{"formula": "GaInO3", "sg": "R32", "case": "+1.5% uniaxial strain along [0001], other dimensions held", "xc": "LAK", "calculated bandgap energy [eV]": 2.53, "measured": "unstrained GaInO3 (β-Ga2O3 type, C2/m): band gap = 3.3 eV (approximate)"}
{"formula": "In2Ga2SSe3", "case": "sheet", "xc": "GLLB-SC", "calculated bandgap energy [eV]": 3.03}
{"formula": "PbMgFeH6 (lead magnesium iron hydride)", "sg": "No. 216", "case": "under 4 GPa pressure", "xc": "revPBE", "calculated bandgap energy [eV]": 0.75}
{"formula": "B20 CoGe", "sg": "P213", "xc": "SCAN", "calculated bandgap energy [eV]": 0.00, "measured": "band gap = 0 eV (metallic, no gap)"}